Ag2SiTeO6 (R3)
functional: TASK
calculated minimum direct energy gap: 2.030 eV

delafossite silver aluminium oxide (R-3m), under +4.5% shear between [0001] and [11-20]
functional: SG4
calculated minimum direct energy gap: 2.781 eV

ordered Ga0.875Al0.125Se (P3m1)
functional: DFT (r2SCAN)
calculated minimum direct energy gap: 1.517 eV

ordered Sn0.1Si0.9 (I-4), constrained to the GeSi9 lattice
functional: GFN1-xTB (tight binding)
calculated minimum direct energy gap: 0.781 eV

CdZnSeTe (I212121)
functional: TASK
calculated minimum direct energy gap: 1.995 eV

LaSeCl (F-43m)
functional: vdW-DF-C09
calculated minimum direct energy gap: 3.306 eV

ordered K0.5Na0.5TlI2 (P2/m)
functional: evGW@r2SCAN
calculated minimum direct energy gap: 4.845 eV

SrIn2Se4 (I422), constrained to the CaIn2Se4 lattice
functional: hybrid DFT (HSE06)
calculated minimum direct energy gap: 2.784 eV

lanthanum orthoarsenate (I41/a)
functional: HSE06@PBE
calculated minimum direct energy gap: 6.198 eV

boron trisulfide (Cmc21)
functional: DFT (PBEsol)
calculated minimum direct energy gap: 1.823 eV

Hf2SnSSe5 (P3m1), ε = +2.4% along [11-20], all other strain components zero
functional: rev-vdW-DF2
calculated minimum direct energy gap: 1.048 eV

V2MoO8 (Cmm2), ε = -2.25% along [010], all other strain components zero
functional: evGW0@r2SCAN
calculated minimum direct energy gap: 2.946 eV

NaAl2S3I (Cm), (001)-plane biaxial strain: -2.25%, cell clamped out of plane
functional: DD-r2SCANH
calculated minimum direct energy gap: 4.569 eV

Sc2YAl2N5 (R3m)
functional: GW (G0W0@r2SCAN)
calculated minimum direct energy gap: 2.088 eV

LaSc3GaN5 (R3m), on the lattice of YSc3GaN5
functional: hybrid DFT (HSE06)
calculated minimum direct energy gap: 1.499 eV

Cu2CdSiSe4 (I-42m)
functional: HSE12
calculated minimum direct energy gap: 1.881 eV

ZnB2SiO6 (R-3)
functional: hybrid DFT (HSE06)
calculated minimum direct energy gap: 7.292 eV

CsGaNH (P3m1)
functional: M06
calculated minimum direct energy gap: 3.387 eV

GaBNAs (P-6m2), at 1 gigapascals
functional: HSE06+D3(BJ)
calculated minimum direct energy gap: 0.526 eV

ordered Ga0.125Al0.875N (Cmmm), (001) biaxial strain, ε = +2%
functional: hybrid DFT (HSE06)
calculated minimum direct energy gap: 4.778 eV

CdIn4P4S (R3m)
functional: r2SCAN+D4
calculated minimum direct energy gap: 0.910 eV

spinel magnesium orthogermanate, under uniaxial strain of -1.5% in the [001] direction
functional: HISS
calculated minimum direct energy gap: 6.657 eV
E_strained − E_unstrained: 1.696 meV/atom
applied uniaxial stress (σ > 0 for tension): -3.650 GPa
experiment: Mg2GeO4 (spinel, Fd-3m): optical gap 5.1 eV (film, spectroscopic ellipsometry)

magnesium zirconium trioxide (Imma)
functional: HISS
calculated minimum direct energy gap: 5.678 eV

AgZnAsO4 (I-4)
functional: r2SCANh+SOC
calculated minimum direct energy gap: 2.912 eV

diantimony trisulfide (Pmn21)
functional: HSE06+D3(BJ)
calculated minimum direct energy gap: 2.306 eV
experiment: Sb2S3 (Pnma): smallest direct gap 1.72 eV (single crystal, direct, optical absorption)

In4B2N4AsP (Cm)
functional: TASK
calculated minimum direct energy gap: 0.271 eV

potassium hexachloroplumbate(IV) (P-3m1)
functional: hybrid DFT (HSE06)
calculated minimum direct energy gap: 2.643 eV

LiSrSb (P-6m2)
functional: GW (G0W0@PBE)
calculated minimum direct energy gap: 1.582 eV

ordered Hf0.75Zr0.25O2 (P-43m)
functional: DFT (LDA)
calculated minimum direct energy gap: 4.344 eV

Cs3TaSe2Po2 (Fmm2)
functional: DFT (PBEsol)
calculated minimum direct energy gap: 1.643 eV

CaBe2P2 (P-3m1)
functional: DFT (r2SCAN)
calculated minimum direct energy gap: 1.747 eV

ordered Mg0.25Zn0.75O (P-4m2), (001) biaxial strain, ε = +1%
functional: hybrid DFT (HSE06)
calculated minimum direct energy gap: 2.930 eV
experiment: Mg0.25Zn0.75O (alloy, wurtzite, P63mc): band gap 3.8 eV (film, 300 K, optical absorption)